Simulation summary

Compound & Symmetry & Case & Method & Remark & Result & lab value \\
\hline
V₅Ge₃ & I4/mcm, tetragonal & - & r2SCAN0 & in its own antiferromagnetic order & net moment 0.00 μB/atom & - \\
orthorhombic lithium selenogallate & - & - & GGA-PBEsol & - & calculated least direct gap 2.16 eV & band gap = 3.66 eV (at 80 K, from the optical absorption edge, on a single crystal) \\
Ni₄B₃ & Pnma, orthorhombic & - & BEEF-vdW, with its ensemble's spread & - & energy of formation -0.24 eV/atom & formation enthalpy = -179.1 kJ/mol, or -0.2652 eV/atom (orthorhombic, 298 K) \\
rhombohedral boron carbide & - & - & GGA-PBEsol & - & elastic constant C33 525 GPa; elastic constant C44 139 GPa; elastic constant C66 189 GPa & - \\
potassium iodide & Fm-3m, cubic & - & HSEsol & - & electronic permittivity 2.77 & electronic permittivity = 2.69 (NaCl type) \\
pyrochlore ytterbium titanate & - & - & rev-vdW-DF2 & - & lattice constant a 10.059 Å & a = 10.03 Å (pyrochlore) \\
Al₃Ni₂Ce & P6/mmm, hexagonal & - & revPBE & - & spin moment of Ce 0.00 μB & - \\
D024 HfPd3 & P63/mmc & - & r²SCAN & - & lattice constant a 5.615 Å; lattice constant c 9.220 Å & a = 5.593, c = 9.193 Å (D0_24) \\
FeB-type MnB & Pnma & - & vdW-DF-cx & - & lattice constant a 5.396 Å; lattice constant b 2.970 Å; lattice constant c 4.087 Å & a = 5.58, b = 2.98, c = 4.15 Å (room-temperature XRD, on the paper's own axes) \\
antifluorite beryllium carbide & - & - & r2SCAN0 & - & bulk modulus 215 GPa & - \\
tetragonal platinum monosulfide & - & - & HSEsol & - & calculated least direct gap 1.86 eV & optical gap = 0.8 eV (300 K, direct) \\
V₂NaO₄ & C2/c, monoclinic & - & vdW-DF3-opt2 & in its own antiferromagnetic order & net moment 0.00 μB/atom & - \\
tetragonal BaO2 & I4/mmm & - & GGA-PBEsol & - & lattice constant a 3.773 Å; lattice constant c 6.756 Å & a = 3.815, c = 6.851 Å (tetragonal CaC2 type, 298 K) \\
AgTe & Pnma, orthorhombic & geometry optimized at the r²SCAN+rVV10 level & HSE06 & - & calculated band gap 0.84 eV & band gap = 0.73 eV (orthorhombic) \\
orthorhombic germanium(IV) sulfide & - & - & r2SCANh & - & lattice constant a 11.197 Å; lattice constant b 22.659 Å; lattice constant c 7.876 Å & a = 11.66, b = 22.34, c = 6.86 Å (diffraction, on the paper's own axes) \\
calcium gallate & Pna2₁, orthorhombic & - & HSE06+D3 & - & volume 12.7 Å³/atom & volume = 12.69 Å³/atom (diffraction) \\
rocksalt vanadium mononitride & Fm-3m, cubic & - & revPBE+D3 & - & isotropic shear modulus 175 GPa; isotropic Young's modulus 449 GPa; isotropic Poisson's ratio 0.283; elastic constant C11 713 GPa; elastic constant C12 160 GPa; elastic constant C13 160 GPa & shear modulus = 159 GPa (isotropic average), Young's modulus = 357 GPa (NaCl type); VN (Fm-3m): Poisson's ratio = 0.256 (film, VRH average of measured elastic constants), C11 = 533 GPa (film, line-focus acoustic microscopy), C12 = 135 GPa (film, line-focus acoustic microscopy) \\
nickel thiophosphate & C2/m, monoclinic & geometry optimized at the r²SCAN+rVV10 level & G0W0 from r2SCAN with spin-orbit coupling & - & calculated band gap 2.33 eV & optical gap = 1.8 eV (roughly, the onset of absorption above weak d–d peaks, between 10 and 400 K, by spectroscopic ellipsometry, on a single crystal) \\
Pd₃Li₂B & P4₃32, cubic & - & SCAN & - & volume 12.8 Å³/atom & volume = 12.83 Å³/atom (diffraction) \\
LaCOB & Cm, monoclinic & - & r²SCAN & - & cohesive energy 6.49 eV per atom & - \\
lithium orthoborate & P2₁/c, monoclinic & - & revPBE+D3 & - & static permittivity 6.7 & static permittivity = 5 (ceramic, microwave frequency, sintered at 600 C) \\
BGO & I-43d, cubic & - & revTPSS & - & isotropic shear modulus 42.3 GPa; isotropic Young's modulus 100 GPa; isotropic Poisson's ratio 0.182; elastic constant C11 112 GPa; elastic constant C12 22.9 GPa; elastic constant C13 22.9 GPa & C11 = 115.8 GPa (single crystal, 298 K), C12 = 27 GPa (single crystal, 298 K) \\
beta-triniobium octabromide & - & - & BEEF-vdW & in its own antiferromagnetic order & net moment 0.00 μB/atom & - \\
braunite Mn₇SiO₁₂ & - & - & revTPSS & in its own antiferromagnetic order & net moment 0.00 μB/atom & - \\